First-principles data

Calculations on RbLu3O5 in R3m with r2SCAN+rVV10 yield a density of 8.79 g/cm³ and a cohesive energy of 6.62 eV/atom. Calculations on PdTiSi in Pnma with the RPA on formation and cohesion (on PBEsol's orbitals) (remark: from hcp Ti) yield a formation energy by the RPA of -0.86 eV per atom. Calculations on CeAgSb2 in P4/nmm with DFT-r2SCAN yield a volume of 26.1 Å³ per atom. Measurements on it find a volume of 25.53 Å³/atom (diffraction). Calculations on Cr₂FeO₇ in C2 with r2SCAN+U yield a largest atomic moment of 3.55 μB, a magnetisation of 0.00 T and a lead of parallel spins over the best other order of -10 meV per magnetic atom. Calculations on Bi₃PbK₂ in P6₃/mmc with DFT-r2SCAN yield a net moment of 0.00 μB per atom. With DFT-PBE, we obtain for Lu₃PrO₆ in P2₁/m a volume of 13.8 Å³ per atom. Calculations on strontium metaborate (SrB₂O₄) in C2/c with DFT-r2SCAN yield a density of 3.35 g/cm³, an energy above competing phases of 10 meV/atom and a cohesive energy of 6.56 eV/atom. Calculations on hexagonal perovskite barium vanadium sulfide with DFT-PBE yield a largest atomic moment of 0.77 μB, a magnetisation of 0.08 T, a size of the spin polarisation at Fermi level of 82 % and a lead of parallel spins over the best other order of 6 meV per magnetic atom. Calculations on LuOI in P4/nmm with r2SCAN+D4 yield a net moment of 0.00 μB per atom. Calculations on BaP₂N₄ in P3̄1m with DFT-PBE yield a bulk modulus of 111 GPa. With DFT-r2SCAN, we obtain for Na2InGaTe4 in I-4 an energy of formation of -0.73 eV per atom. With DFT-PBE, we obtain for RhNaO₂ in R3̄m an energy of formation of -1.12 eV per atom.